First-principles data

Compound, Symmetry, System, Method, Remark, Theoretical energy band gap [eV], experiment
CTiO₄, "Cmmm, No. 65", -, PBEsol, -, 0.0, -
zinc aluminate spinel, -, -, PBEsol, -, 4.2, -
VCr₂MoN₄ (vanadium chromium molybdenum nitride), "Pmm2, No. 25", -, r2SCAN, -, 0.0, -
CuAu-I Al₀.₅Ga₀.₅As, -, -, GLLB-SC, -, 1.8, -
ordered Mg₀.₅Zn₀.₅O, "P3m1, No. 156", -, GW (G0W0 from PBE), -, 3.3, "Mg0.5Zn0.5O (alloy): band gap = 4.5 eV (film, metastable solid solution)"
defect chalcopyrite HgAl₂Se₄, -, -, HSE06@PBE, -, 2.4, -
AlBN2, Pmm2, at 2 GPa, HSE06@PBE, -, 3.7, -
Mg2GeO4, Fd-3m, -, HSE06@PBE, -, 5.1, "Mg2GeO4 (spinel, Fd-3m): optical gap = 5.1 eV (film, spectroscopic ellipsometry)"
ordered Hf₀.₇₅Ti₀.₂₅O₂, "P4̄m2, No. 115", -, LDA, -, 2.2, -
Na2HgO2, I4/mmm, +2.4% biaxial strain in the (001) plane, HSE06@PBE, -, 3.2, -
K2TaNbO6, P4/mmm, +3% uniaxial strain along [100], LDA, -, 1.5, unstrained KTa0.5Nb0.5O3 (alloy): band gap = 3.6 eV
hexagonal GST147, "P3̄m1, No. 164", -, HSE06@PBE, "doubtful: the step to a band edge, which was taken from another method's bands, may not hold here", 0.3, "GeSb4Te7 (amorphous): optical gap = 0.5 eV (film, optical transmission)"
ordered In₀.₅Ga₁.₅O₃, "Cm, No. 8", -, B3LYP, -, 3.7, "In0.5Ga1.5O3 (alloy, monoclinic beta-Ga2O3 type (dominant), C2/m): band gap = 4.55 eV (film)"
La2Ti2O5S, P4/mmm, -, PBE, -, 0.0, -
beta-Si3N4, P63/m, -, r2SCAN0, -, 6.9, Si3N4 (amorphous): band gap = 5.0 eV (stoichiometric)
ordered Zr₀.₅Ti₀.₅V₂Si₆, "P2, No. 3", +2.25% shear strain between [100] and [010], r2SCAN, -, 0.0, -
ordered Cd₀.₅Zn₀.₅Te, "P3m1, No. 156", -, HSE06@PBE, -, 1.6, -
SrSc₂TiO₆ (strontium scandium titanium oxide), "R32, No. 155", on the lattice of BaSc2TiO6, PBE+U, -, 2.3, -
TiPtSe₄ (titanium platinum selenide), "P2₁/m, No. 11", on the lattice of SnPtSe4, r2SCAN, doubtful: so small a gap may close between the k-points, 0.0, -
Mg2PBr, P-6m2, -, GLLB-SC, -, 2.9, -
Mg-Cd compound Mg₂Cd, "Fm3̄m, No. 225", on the lattice of Mg2Sn, LDA, -, 0.0, -
Ga₂AlP₃ (gallium aluminum phosphide), "P3m1, No. 156", -, r2SCAN+rVV10, -, 1.8, -
stishovite (SiO2), P42/mnm, -, revPBE, -, 5.1, "optical gap = 8.75 eV (single crystal, 290 K, optical absorption threshold)"
In₂AlN₃ (indium aluminum nitride), "P3̄m1, No. 164", at 8 GPa, PW91, -, 1.4, -
M-type lutetium orthotantalate, "C2/c, No. 15", -, RPBE, -, 4.1, -
bismuth orthovanadate, "P4/nbm, No. 125", -, B3LYP, -, 2.6, -
Ba₂CaAs₂ (barium calcium arsenide), "Cmc2₁, No. 36", +2.4% biaxial strain in the (001) plane, HSE06@PBE, -, 1.6, -
L21 AuAgZn₂, -, -, PBEsol+D3(BJ), -, 0.0, -
sodium bisulfide, "P2₁/m, No. 11", +3.6% shear strain between [001] and [010], PBEsol, -, 3.1, -
ZrSSe, -, sheet, HSEsol, -, 1.6, -
LiSr₂ReO₆ (lithium strontium rhenium oxide), "P4/mmm, No. 123", P4/mmm order with 67% unlike pairs, r2SCAN+rVV10, -, 0.3, -
MoTi₂NbN₄ (molybdenum titanium niobium nitride), "P2/m, No. 10", on the lattice of ZrTi2NbN4, PBEsol, -, 0.0, -